Simulation summary

crystal  space group  system  experimental value  theory  result
PbSSeZn  R3m, #160  -  -  GGA-PBEsol  density 5.760 g/cm3; nearest-neighbor distance averaged over all atoms 2.489 angstrom; lattice parameter along the a axis 4.042 angstrom; c lattice constant 23.45 angstrom; Pb-site bond length averaged over the 4 nearest neighbours 2.868 angstrom
LiSbSn  Cmc21, #36  -  -  GGA-PBEsol  density 5.617 g/cm3; nearest-neighbor distance averaged over all atoms 2.946 angstrom; lattice parameter along the a axis 4.267 angstrom; b-axis length 10.48 angstrom; c lattice constant 6.541 angstrom; Sn-site bond length averaged over the 7 nearest neighbours 3.084 angstrom
Ga2GeSb2Te7  P3m1, #156  -  -  rev-vdW-DF2  density 6.369 g/cm3; nearest-neighbor distance averaged over all atoms 2.921 angstrom; lattice parameter along the a axis 4.193 angstrom; c lattice constant 23.09 angstrom; Ga-site bond length averaged over the 6 nearest neighbours 2.920 angstrom
In3N4Y  Pm-3m, #221  -  -  GGA-PBE  density 7.478 g/cm3; nearest-neighbor distance averaged over all atoms 2.386 angstrom; lattice parameter along the a axis 4.772 angstrom; In-site bond length averaged over the 6 nearest neighbours 2.386 angstrom
KLaO6Ti2  Pmm2, #25  -  -  GGA-PBEsol  density 5.208 g/cm3; nearest-neighbor distance averaged over all atoms 2.087 angstrom; lattice parameter along the a axis 3.886 angstrom; b-axis length 7.804 angstrom; c lattice constant 3.887 angstrom; Ti-site bond length averaged over the 6 nearest neighbours 1.954 angstrom
PbSnTe2  R-3m, #166  -  -  GGA-PBE  density 7.088 g/cm3; nearest-neighbor distance averaged over all atoms 3.224 angstrom; lattice parameter along the a axis 4.580 angstrom; c lattice constant 22.48 angstrom; Te-site bond length averaged over the 6 nearest neighbours 3.241 angstrom
Be2MgN2  P-3m1, #164  -  a = 2.955, c = 5.088 Å (diffraction)  DFT-LDA  density 3.170 g/cm3; nearest-neighbor distance averaged over all atoms 1.834 angstrom; lattice parameter along the a axis 2.913 angstrom; c lattice constant 5.015 angstrom; N-site bond length averaged over the 4 nearest neighbours 1.751 angstrom
InScSeTe2  R3m, #160  -  -  rVV10  density 5.494 g/cm3; nearest-neighbor distance averaged over all atoms 2.885 angstrom; lattice parameter along the a axis 4.174 angstrom; c lattice constant 29.68 angstrom; Sc-site bond length averaged over the 6 nearest neighbours 2.897 angstrom
GeSc2Te4  Cmme, #67  -  -  GGA-PBE  density 5.463 g/cm3; nearest-neighbor distance averaged over all atoms 2.920 angstrom; lattice parameter along the a axis 8.306 angstrom; b-axis length 11.70 angstrom; c lattice constant 8.423 angstrom
Ge2SiTe8Zr  C2/m, #12  -  -  DFT-LDA  density 6.328 g/cm3; nearest-neighbor distance averaged over all atoms 2.780 angstrom; lattice parameter along the a axis 14.32 angstrom; b-axis length 8.314 angstrom; c lattice constant 5.667 angstrom; interaxial angle β in the conventional cell 90.73 °
ordered YSc0.5In0.5N2  Cccm, #66  -  -  r²SCAN  density 6.096 g/cm3; nearest-neighbor distance averaged over all atoms 2.343 angstrom; lattice parameter along the a axis 6.735 angstrom; b-axis length 9.450 angstrom; c lattice constant 6.739 angstrom
ordered Mg0.5Zn0.5O  R-3m, #166  -  -  GGA-PBE  density 5.118 g/cm3; nearest-neighbor distance averaged over all atoms 2.135 angstrom; lattice parameter along the a axis 3.040 angstrom; c lattice constant 14.80 angstrom; minimum distance from Zn to any other atom 2.167 angstrom
BeCdSSe  R3m  -  -  GGA-PBEsol  density 4.668 g/cm3; nearest-neighbor distance averaged over all atoms 2.229 angstrom; lattice parameter along the a axis 3.857 angstrom; c lattice constant 19.25 angstrom; Be-site bond length averaged over the 4 nearest neighbours 2.259 angstrom
As2MoO8Si  Pm, #6  -  -  rev-vdW-DF2  density 3.799 g/cm3; nearest-neighbor distance averaged over all atoms 1.732 angstrom; lattice parameter along the a axis 4.849 angstrom; b-axis length 6.782 angstrom; c lattice constant 5.347 angstrom; interaxial angle β in the conventional cell 92.53 °
anatase HfO2  -  -  HfO2 (tetragonal, P42/nmc): density 10.01 g/cm³ (high-temperature phase)  r²SCAN  density 8.430 g/cm3; nearest-neighbor distance averaged over all atoms 2.051 angstrom; lattice parameter along the a axis 3.979 angstrom; c lattice constant 10.47 angstrom; minimum distance from Hf to any other atom 2.051 angstrom
Al2As3GaIn3N3  Cm, #8  -  -  GGA-PBEsol  density 5.420 g/cm3; nearest-neighbor distance averaged over all atoms 2.106 angstrom; lattice parameter along the a axis 6.502 angstrom; b-axis length 11.27 angstrom; c lattice constant 6.515 angstrom; interaxial angle β in the conventional cell 109.4 °
Al3As3BiGa  R3m, #160  -  -  r²SCAN  density 4.860 g/cm3; nearest-neighbor distance averaged over all atoms 2.489 angstrom; lattice parameter along the a axis 4.127 angstrom; c lattice constant 40.61 angstrom; Bi-site bond length averaged over the 4 nearest neighbours 2.658 angstrom
ordered Si0.5Sn0.5  Fm-3m, #225  biaxially strained by +1.5% in the (001) plane  -  GGA-PBE  density 5.246 g/cm3; nearest-neighbor distance averaged over all atoms 2.822 angstrom; min. Si–1NN distance 2.822 angstrom; longest Si bond length in the first coordination shell 2.869 angstrom; lattice strain Δd/d0 of the (001) planes -0.151 %
BaI2  P-3m1, #164  -  BaI2 (orthorhombic, Pnma): density 5.15 g/cm³ (298 K)  PBE+D3(BJ)  density 4.308 g/cm3; nearest-neighbor distance averaged over all atoms 3.445 angstrom; lattice parameter along the a axis 5.114 angstrom; c lattice constant 6.658 angstrom; minimum distance from Ba to any other atom 3.445 angstrom
W2SSe2Te  P3m1  P3m1 order with 5% unlike pairs  -  r2SCAN+D3(BJ)  density 9.063 g/cm3; nearest-neighbor distance averaged over all atoms 2.526 angstrom; lattice parameter along the a axis 3.320 angstrom; c lattice constant 26.31 angstrom
CsKAgBiBr6  F-43m  +2.25% biaxial strain in the (110) plane  -  GGA-PBEsol  density 4.537 g/cm3; nearest-neighbor distance averaged over all atoms 2.990 angstrom; min. K–1NN distance 3.853 angstrom; longest K bond length in the first coordination shell 4.032 angstrom; lattice strain Δd/d0 of the (110) planes -2.305 %
TiWN2  P-6  -  -  r²SCAN  density 10.23 g/cm3; nearest-neighbor distance averaged over all atoms 2.022 angstrom; lattice parameter along the a axis 5.095 angstrom; c lattice constant 5.626 angstrom; average first-shell bond length around the Ti site 2.094 angstrom
NiAs-type STi  -  -  density 4.46 g/cm³ (hexagonal, theoretical density), a = 3.299, c = 6.38 Å (diffraction)  GGA-PBEsol  density 4.641 g/cm3; nearest-neighbor distance averaged over all atoms 2.450 angstrom; lattice parameter along the a axis 3.209 angstrom; c lattice constant 6.415 angstrom; S-site bond length averaged over the 6 nearest neighbours 2.450 angstrom
Cu5Ir3  Cmm2, #35  -  -  GGA-PBEsol  density 14.67 g/cm3; nearest-neighbor distance averaged over all atoms 2.552 angstrom; lattice parameter along the a axis 5.223 angstrom; b-axis length 7.515 angstrom; c lattice constant 5.158 angstrom; Cu-site bond length averaged over the 12 nearest neighbours 2.615 angstrom